Simulation summary

[r2SCAN+U] Pd2Mn3F10 in P21/c: mean atomic volume = 14 Å³/atom
[optB86b-vdW] RuBr2Cl6 in P-1: mean atomic volume = 27 Å³/atom
[GGA-PBE] Sc4Ti4V3Ir5 in P-43m: mean atomic volume = 16 Å³/atom
[r2SCAN+rVV10] Cd4Ag2PtPd in P4mm: mean atomic volume = 18 Å³/atom
[r2SCAN+rVV10] SnMn2CsAs3 in Pmm2: mean atomic volume = 27 Å³/atom
[GGA-PBE] calcite-type chromium borate: mean atomic volume = 9 Å³/atom; vs measured: volume = 8.59 Å³/atom (diffraction)
[r²SCAN] NiMnY in P21/m: mean atomic volume = 19 Å³/atom
[r²SCAN] Sc5ZnGa in R3m: mean atomic volume = 21 Å³/atom
[r²SCAN] Cu5Li2S5 in P3m1: mean atomic volume = 16 Å³/atom
[r²SCAN] BiPt2Ca5 in I4/mcm: mean atomic volume = 28 Å³/atom
[r²SCAN] AuTcKH9 in Imm2: mean atomic volume = 12 Å³/atom
[r2SCAN+U] BeCoSiO4 in I212121: mean atomic volume = 10 Å³/atom